First-principles data

Q: What does GGA-PBEsol give for plumbic oxide (space group C2/m) (at 12 GPa) (remark: without LO-TO splitting)?
A: The highest Γ-point phonon frequency is 569 1/cm.
When PbO2 (P42/mnm) at ambient pressure is measured, the highest zone-centre phonon is 653 cm⁻¹ (Raman).

Task: estimate the GGA-PBEsol result for rammelsbergite (nickel diarsenide).
Answer: E_f -0.30 eV/atom

Task: estimate the HSE result for Al3ScO6 (space group R-3).
Answer: calculated minimum direct band gap 6.281 eV

Task: estimate the r²SCAN result for AlOs3 (space group Fm-3m).
Answer: density ρ 17.62 g/cc, mean nearest-neighbour distance 2.635 angstrom, unit cell dimension a 6.085 angstrom and average distance from the Os site to its 8 nearest neighbors 2.635 angstrom